At the PBEsol+D3 level, the magnesium zinc oxide MgZnO2 [P3m1, no. 156] (biaxially strained by +2% in the (0001) plane) (remark: doubtful: it relaxed to a cell whose proportions differ from the given one's by over 8%) shows a volume of 10.6 Å³/atom. At the PBE+D3(BJ) level, the copper sulfide CuS [P4_2/mmc, no. 131] (under 10 GPa) shows a density of states within about 0.2 eV of the Fermi level of 0.367 states/eV per atom and a mean Fermi velocity of 6.523 10⁵ m/s. At the HSE06@PBE level, the zinc hafnium tin oxide Zn2HfSnO6 [R3, no. 146] (biaxially strained by -2% in the (0001) plane) shows a theoretical band gap of 4.68 eV. According to DFT-PBEsol, ZrSi5C6 [P3m1] (on the lattice of TiSi5C6) (remark: without LO-TO splitting) has a top optical phonon of 969 cm-1. At the DFT-r2SCAN level, W2MoN3 [Amm2] shows a longest distance from Mo to its first shell of neighbours of 2.226 Å. According to PBE0@PBE, a 2D slab of indium gallium sulfide InGaS2 (-0.5% uniaxial strain along the shortest lattice vector) has an electron affinity of 3.78 eV. According to HSE06@PBE, a sheet of GeS has an ionization energy of 4.84 eV. According to PET-MAD-S 1.6 (machine-learned potential), rock salt LaS (under 1 GPa) has a volume of 25.3 Å³/atom. In experiments on LaS (Fm-3m) at ambient pressure, the volume is 24.24 Å³/atom (diffraction). At the DFT-PBEsol level, the Cu-Al compound CuAl5 [P-3m1, no. 164] (-3% uniaxial deformation along [0001]) shows a mean transverse strain of 1.400 %. According to revPBE+D3(BJ), Cd2BeSeTe2 [P3m1] has a mean electron mass of 0.11 m_e. At the GW (G0W0@PBEsol) level, Cs2PtBr6 [Fm-3m] shows a theoretical band gap of 3.49 eV. Experimentally, it has an optical gap of 1.88 eV (powder). At the DFT-PBEsol level, the Pd-Sn compound Pd3Sn [Pmmn, no. 59] shows a density of states within about 0.2 eV of the Fermi level of 0.378 states/eV per atom. At the DFT-PBE level, the Mo-Fe-Sn compound Mo3Fe3Sn2 [Amm2, no. 38] (-1.2% uniaxial deformation along [001]) shows a net moment of 0.90 μB/atom. According to DFT-PBE, MnFePdNi5 [Amm2] has a lattice constant a of 3.612 Å, a lattice constant b of 7.242 Å, a lattice constant c of 7.278 Å, a density of 8.909 g/cm³, a mean distance to the nearest neighbour of 2.500 Å and a shortest distance from Fe to its first shell of neighbours of 2.469 Å. At the PET-OMat-S (machine-learned potential) level, Mg4S2SeTe [P3m1, no. 156] shows a volume of 26.6 Å³/atom. According to DFT-PBE, the indium gallium nitride In2GaN3 [Cm, no. 8] (-2.4% uniaxial deformation along [001]) has a longest distance from Ga to its first shell of neighbours of 2.033 Å and a mean transverse strain of 0.753 %. According to DFT-PBEsol, ZrGe2Si3N8 [C2, no. 5] has a shear modulus (Hill average) of 88.38 GPa, a Young's modulus (Hill average) of 229.0 GPa, a Poisson's ratio (Hill average) of 0.296, a longitudinal speed of sound in a polycrystal of 8.065 km/s and a transverse speed of sound in a polycrystal of 4.344 km/s. According to PET-OMAD-S (machine-learned potential), Mg3Zn2CdS3Se3 [P31m, no. 157] has an energy of formation of -1.02 eV/atom. According to EAM (force field), Au3Cu4 [Imm2] (-2% biaxial strain in the (001) plane) (remark: doubtful: it relaxed to a cell whose proportions differ from the given one's by over 8%) has a volume of 13.6 Å³/atom. At the DFT-r2SCAN level, the cobalt silicide CoSi2 [P6/mmm, no. 191] shows a density of states within about 0.2 eV of the Fermi level of 0.981 states/eV per atom, a mean Fermi velocity of 3.125 10⁵ m/s, a spin polarisation near the Fermi level of -54.85 % and a largest spin moment on one atom of 1.383 μB. At the HSE06@PBE level, Li3PTe4 [I-42m, no. 121] shows a theoretical smallest direct gap of 1.762 eV. At the DFT-PBEsol level, the Ni-Al compound NiAl2 [P-3m1, no. 164] shows a lattice constant a of 2.778 Å, a lattice constant c of 6.057 Å, a density of 4.620 g/cm³ and a mean distance to the nearest neighbour of 2.453 Å. According to DFT-PBEsol, the magnesium indium aluminum oxide MgInAlO4 [R3m, no. 160] (-1% uniaxial deformation along [1-100]) has a lowest optical phonon at the zone centre (negative if imaginary) of 116.5 cm⁻¹. According to DFT-PBE, hawleyite (CdS) has a density of 4.605 g/cm³, a mean distance to the nearest neighbour of 2.567 Å, a lattice constant a of 5.929 Å and a mean distance from the S site to its 4 nearest neighbours of 2.567 Å. Experimentally, it has a density of 4.82 g/cm³ (cubic) and a = 5.82 Å (zincblende, 300 K).